First-principles data

Compound & Space group & Case & Theory & Remark & Result & observed \\
\hline
ordered In0.75Ga0.25Te & R3m, No. 160 & - & HSE06+D3(BJ) & without LO-TO splitting & top optical phonon 254 cm-1 & - \\
Zn2SnPbSb4 & I-4, No. 82 & P = 3 GPa & HSE06 & - & volume 30.5 Å³/atom & - \\
Nb3Ir & Pm-3n & +1% biaxial strain in the (001) plane, other dimensions held & GGA-PBEsol & without LO-TO splitting & top optical phonon 289 cm-1 & - \\
tetragonal SrTiO3 & - & - & r²SCAN & - & energy of formation -3.46 eV/atom & SrTiO3 (cubic, Pm-3m): formation enthalpy = -1684 kJ/mol \\
LaYTa2O8 & C2 & - & MACE-MPA-0 (machine-learned potential) & - & volume 13.3 Å³/atom & - \\
W2AuPd3 & Pmm2 & +0.8% uniaxial strain along [001] & r²SCAN & - & lattice constant a 2.769 Å; lattice constant b 3.981 Å; lattice constant c 8.311 Å; density 16.02 g/cm³; mean distance to the nearest neighbour 2.723 Å; shortest distance from Pd to its first shell of neighbours 2.706 Å & - \\
V3Mn2Fe & P4/mmm, No. 123 & - & r²SCAN & doubtful & net moment 0.19 μB/atom & - \\
ScBrCl2 & P1, No. 1 & - & PET-OMAD-S+D3(BJ) (machine-learned potential) & - & highest zone-centre vibration of the computed cell 344.9 cm⁻¹; energy of mixing from ScBr3 and ScCl3 in the R-3 structure 2.767 meV/atom & - \\
MgB2GeO6 & R-3, No. 148 & - & r2SCAN+rVV10 & - & hole mass (harmonic mean over directions) 1.432 m_e & - \\
ordered Ge0.75Si0.25 & P-6m2, No. 187 & - & r²SCAN & without LO-TO splitting & top optical phonon 460 cm-1 & - \\
K2HgPbO4 & P2/m, No. 10 & - & HISS+SOC & - & calculated band gap 2.09 eV & - \\
CuAl2 & P21/m & - & LDA & - & volume 13.8 Å³/atom & CuAl2 (I4/mcm): volume = 14.96 Å³/atom (diffraction) \\
ordered BaSe0.25Te0.75 & Cmmm, No. 65 & (001) in-plane biaxial strain of -1.6% & r²SCAN & - & energy relative to the unstrained cell 4.306 meV/atom; mean in-plane stress, positive in tension -1.046 GPa & - \\
Ra3SrO4 & Cmmm, No. 65 & - & HSE06 & - & calculated smallest direct gap 3.113 eV & - \\
FeTeSe & Pmn2_1, No. 31 & - & PET-OMat-S (machine-learned potential) & - & volume 18.9 Å³/atom & - \\
B20 PtAl & - & under +2.25% shear between [110] and [001] & r²SCAN & - & lowest optical phonon at the zone centre (negative if imaginary) 97.88 cm⁻¹ & - \\
LaCeNi2O6 & R32, No. 155 & - & LDA & doubtful: the average over energy may be far from the value at the Fermi level itself, and can even change the other way & density of states within about 0.4 eV of the Fermi level 1.189 states/eV per atom & - \\
KGaSi & P63/mmc & - & GGA-PBEsol & - & shear modulus (Hill average) 26.14 GPa; Young's modulus (Hill average) 63.04 GPa; elastic constant C11 118.7 GPa; elastic constant C12 29.61 GPa; elastic constant C13 5.30 GPa & - \\
La6Cu3Ni & Amm2, No. 38 & [010] axis strained uniaxially by +0.5% & PET-OMAD-S (machine-learned potential) & - & energy relative to the unstrained cell 0.073 meV/atom; uniaxial stress, positive in tension 0.185 GPa & - \\
ordered In0.25Al0.75As0.25P0.75 & R3m, No. 160 & - & GGA-PBEsol & - & calculated band gap 1.13 eV & - \\
BSe & Fmm2, No. 42 & - & DD-RSH-CAM & - & calculated smallest direct gap 4.398 eV & - \\
ordered Mg0.5Zn0.5O & Cm, No. 8 & - & optB88-vdW & - & calculated band gap 2.02 eV & Mg0.5Zn0.5O (alloy): band gap = 4.5 eV (film, metastable solid solution) \\
Mg2YAg3 & P4/mmm & on the lattice of Mg2YPd3 & GGA-PBEsol & - & resistivity times mean free path, ρλ (along c) 13.75 10⁻¹⁶ Ω m² & - \\
In2Ga3P4Sb & R3m & +0.8% biaxial strain in the (0001) plane & GGA-PBEsol & - & energy relative to the unstrained cell 1.358 meV/atom; mean in-plane stress, positive in tension 1.127 GPa & - \\
CuGaI4 & I-4, No. 82 & P = 1.5 GPa & HSE06 & - & lowest optical phonon at the zone centre (negative if imaginary) 43.50 cm⁻¹ & - \\
Cu4ZrTe4 & I-42m, No. 121 & - & r²SCAN & - & density 6.357 g/cm³; mean distance to the nearest neighbour 2.626 Å; lattice constant a 6.028 Å; lattice constant c 12.31 Å; mean distance from the Zr site to its 10 nearest neighbours 2.880 Å & - \\
Hf2S & P6_3/mmc, No. 194 & [11-20] axis strained uniaxially by +1.2% & optPBE-vdW & - & energy relative to the unstrained cell 1.163 meV/atom; uniaxial stress, positive in tension 1.730 GPa & - \\
ordered W0.5Mo0.5Ru & P4/mmm, No. 123 & - & r²SCAN & without LO-TO splitting & top optical phonon 218 cm-1 & - \\
YPdZnGe2 & I-4m2, No. 119 & - & GGA-PBEsol & without LO-TO splitting & top optical phonon 280 cm-1 & - \\
Al5P3Se3 & Pmm2, No. 25 & - & HSE06 & - & volume 22.5 Å³/atom & - \\
Ag3Cl2At & Imm2, No. 44 & - & LDA (VWN) & doubtful & hole mass (harmonic mean over directions) 0.450 m_e & - \\
Rb2HfBr4I2 & C2/m, No. 12 & - & PET-OMat-S (machine-learned potential) & - & shear modulus (Hill average) 2.20 GPa; Young's modulus (Hill average) 5.84 GPa; Poisson's ratio (Hill average) 0.328; longitudinal speed of sound in a polycrystal 1.442 km/s; transverse speed of sound in a polycrystal 0.730 km/s; elastic Debye temperature 70.51 K & - \\